First-principles data

## Ag4Cu3Al in Pmm2
DFT (PBEsol) results
enthalpy of formation: 0.0 eV per atom

## 2H-TaS2 in P63/mmc, neutral H interstitial, 24-atom cell
PBE+D3(BJ) results
largest displacement of a host atom: 0.043 Å

## ordered Sn0.5Ge0.5O2 in P-42_1m, (001) surface, 18.3 Å thick film
DFT (r2SCAN) results
electron affinity χ: 5.5 eV

## TiNbRu2 in Fm-3m, (110) surface, 8.8 Å film
DFT (PBE) results
remark: doubtful
electronic density of states near the Fermi level (within about 0.2 eV): 0.744 states/eV per atom

## silicon (Si) in I4_1/amd, with +1% equibiaxial strain applied parallel to (001)
DFT (PBE) results
cell length a: 3.905 Å
lattice parameter c: 5.427 Å

## vanadium (V), (110) thin film, ca. 11 Å thick
DFT (PBE) results
work function φ: 4.8 eV

## MgCo6Si4Ge2 in P3m1
RPBE results
remark: doubtful: it includes the strain energy of another functional's geometry
enthalpy of formation: -0.3 eV per atom

## platinum (Pt) in Fm-3m, (110) surface, 8.4 Å thick film
DFT (PBEsol) results
remark: doubtful: it includes the strain energy of another functional's geometry
surface energy per unit area: 2.3 J/m²
observed: Pt (Fm-3m): mean surface energy = 2.28 J/m² (solid at melting point)

## HfWO4 in P4/mmm
DFT (PBEsol) results
volume: 10 A^3/atom

## ullmannite nickel antimony sulfide
DFT (PBE) results
cell length a: 5.956 Å
observed: a = 5.911 Å (ullmannite)

## TiSnSe4 in P-3m1
PBE+D3(BJ) results
cell length a: 3.683 Å
lattice parameter c: 11.84 Å

## TiNbN2 in P-6m2, (11-20) surface, 8.7 Å thick film
DFT (r2SCAN) results
electronic density of states near the Fermi level (within about 0.2 eV): 0.595 states/eV per atom

## ordered Hf0.5Zr0.5S2 in C2/m, 2D sheet, 1L
r2SCAN+D3(BJ) results
electron affinity χ: 5.2 eV

## HfZrNbS6 in Cm, 2D sheet, 2-layer
PBE+D3(BJ) results
cleavage energy: 0.5 J/m²

## magnesium metagermanate (MgGeO3) in Cm
DFT (PBEsol) results
enthalpy of formation: -2.0 eV per atom
observed: MgGeO3 (phase not stated): formation enthalpy = -1208.3 kJ/mol (298 K)

## LaSeBr in Pnma, (010) surface, 9.0 Å thick film
DFT (PBE) results
ionization potential: 6.3 eV

## Rb2CdHgF6 in Fm-3m
SevenNet-0 (machine-learned potential) results
remark: doubtful: the cell and its end members may not have kept one structure
mixing energy relative to RbCdF3 and RbHgF3 in the Pm-3m structure: 3.032 meV/atom

## Cd2PI in P3m1
PET-OMAD-S+D3(BJ) (machine-learned potential) results
remark: without LO-TO splitting
highest Γ-point phonon frequency: 321 cm-1

## sodium bismuth sulfide (NaBiS2) in R-3m
HSE06@PBE results
calculated bandgap: 2.1 eV
observed: NaBiS2 (alloy, Fm-3m): band gap = 1.4 eV (nanostructure, optical absorption)

## CaHgP in P-62m
DFT (PBEsol) results
electronic density of states near the Fermi level (within about 0.4 eV): 0.392 states/eV per atom

## RbHg2 in Imma, (100) surface, 5.3 Å thick film
DFT (r2SCAN) results
electronic density of states near the Fermi level (within about 0.2 eV): 0.556 states/eV per atom

## Co3NiHfZrSi4 in P2
MACE-MPA-0 (machine-learned potential) results
volume: 14 A^3/atom

## ZrSnS4 in Imma, (110) surface, 7.7 Å thick film
DFT (PBEsol) results
surface energy per unit area: 0.4 J/m²

## ordered In0.5Ga0.5S in R3m, 2D sheet, 3-layer
DFT-LDA results
calculated bandgap: 1.0 eV

## chi-WCo3, (0001) surface, 6.1 Å thick film
DFT (PBEsol) results
surface energy per unit area: 3.2 J/m²

## C54-titanium disilicide, (010) surface, 6.2 Å thick film
DFT (PBEsol) results
electronic density of states near the Fermi level (within about 0.2 eV): 0.618 states/eV per atom

## copper(II) selenide (CuSe) in P6_3/mmc, (10-10) surface, 13.4 Å thick film
SevenNet-0 (machine-learned potential) results
surface energy per unit area: 0.3 J/m²

## Ga3AlN2P2 in Cm, neutral H interstitial, 32-atom cell
DFT (r2SCAN) results
largest displacement of a host atom: 0.603 Å

## tellurium (Te), (100) thin film, ~11 Å thick, outermost Te replaced by S
WC results
remark: doubtful
work function φ: 5.7 eV

## Ti4C2Te3Se in Amm2
PET-MAD-S 1.6 (machine-learned potential) results
remark: doubtful: it includes the strain energy of another functional's geometry
mixing energy relative to Ti2CTe2 and Ti2CSe2 in the I4/mmm structure: -3.994 meV/atom

## zinc-blende aluminum phosphide, neutral P monovacancy, 32-atom supercell, P-rich conditions
PET-OMat-S (machine-learned potential) results
defect formation enthalpy ΔHf: 3.9 eV

## GaTeCl in Pnnm, 2D sheet, 1L
PBE+D3 results
ionization potential: 6.5 eV